Q: What does HSE06 give for BaInAlO4 [P63]?
A: The calculated smallest direct gap is 4.42 eV and the calculated band gap in the presence of spin-orbit coupling is 4.36 eV.

Q: What does HSE06 give for ScSbO4 [P-421m]?
A: The calculated smallest direct gap is 3.93 eV and the calculated band gap in the presence of spin-orbit coupling is 3.93 eV.

Task: estimate the PBE0 result for SrLa2UO7 [Cmcm].
Answer: calculated smallest direct gap 3.88 eV, theoretical density 6.60 g/cm3 and energy above the convex hull of competing phases 45 meV atom⁻¹

Q: What does HSE06 give for vacancy-ordered double perovskite Rb2PtI6?
A: The calculated smallest direct gap is 1.01 eV and the calculated band gap in the presence of spin-orbit coupling is 0.88 eV.
Experimentally, it has a band gap of 1.33 eV (powder).

Q: What does HSE06 give for B25C6N25 [P1]?
A: The calculated smallest direct gap is 2.80 eV, the theoretical density is 1.89 g/cm3 and the energy above the convex hull of competing phases is 38 meV atom⁻¹.

Task: estimate the HSE06 result for Sr2ScAsO6 [Fm-3m].
Answer: calculated smallest direct gap 5.30 eV

Q: What does r²SCAN+U+rVV10 give for O3-CoO2?
A: The calculated smallest direct gap is 1.84 eV.

Q: What does HSE06 give for CsRbSn2P2 [P3m1]?
A: The calculated smallest direct gap is 1.11 eV and the calculated band gap in the presence of spin-orbit coupling is 1.10 eV.

Q: What does HSE06 give for normal spinel Mg2SnO4?
A: The calculated smallest direct gap is 3.77 eV and the calculated band gap in the presence of spin-orbit coupling is 3.76 eV.

Q: What does HSE06 give for BiCuS2 [Pnma]?
A: The calculated smallest direct gap is 1.49 eV.
In the lab, BiCuS2 (Pnma) shows a band gap of 1.65 eV (approximate value).

Q: What does HSE06 give for CsNaPtTe3 [P21/m]?
A: The calculated smallest direct gap is 1.59 eV and the calculated band gap in the presence of spin-orbit coupling is 1.51 eV.

Task: estimate the r²SCAN result for Sr2SeS [R-3m].
Answer: calculated smallest direct gap 3.24 eV

Task: estimate the GGA-PBEsol result for BeZrF6 [Pnma].
Answer: calculated smallest direct gap 5.87 eV

Q: What does r²SCAN+rVV10 give for Bi2MgTe4 [C2/m]?
A: The calculated smallest direct gap is 1.28 eV.

Q: What does HSE06 give for CO2 [Pa-3]?
A: The calculated smallest direct gap is 8.73 eV.

Task: estimate the HSE06 result for AlVO3 [R3c].
Answer: calculated smallest direct gap 2.95 eV, theoretical density 4.51 g/cm3 and energy above the convex hull of competing phases 40 meV atom⁻¹

Q: What does HSE06 give for Rb4NaVWO4F8 [P21/m]?
A: The calculated smallest direct gap is 4.72 eV and the calculated band gap in the presence of spin-orbit coupling is 4.65 eV.

Task: estimate the HSE06 result for MgBe3Te4 [Pmn21].
Answer: calculated smallest direct gap 3.01 eV, calculated band gap in the presence of spin-orbit coupling 2.72 eV, theoretical density 4.69 g/cm3 and energy above the convex hull of competing phases 44 meV atom⁻¹

Q: What does HSE06 give for CsNaLu2Te4 [R-3m]?
A: The calculated smallest direct gap is 2.66 eV and the calculated band gap in the presence of spin-orbit coupling is 1.54 eV.

Q: What does HSE06 give for La2MgSiO6 [R-3]?
A: The calculated smallest direct gap is 5.63 eV.

Task: estimate the HSEsol result for Ti2GeO6 [I41/amd].
Answer: calculated smallest direct gap 4.10 eV, theoretical density 4.50 g/cm3 and energy above the convex hull of competing phases 44 meV atom⁻¹

Task: estimate the HSE06 result for KNbO2 [R3m].
Answer: calculated smallest direct gap 2.37 eV

Task: estimate the HSE06 result for CsLiCdSe2 [I-4m2].
Answer: calculated smallest direct gap 2.67 eV and calculated band gap in the presence of spin-orbit coupling 2.55 eV

Task: estimate the HSE06 result for CuNiMn2S4 [I-42m].
Answer: calculated smallest direct gap 0.55 eV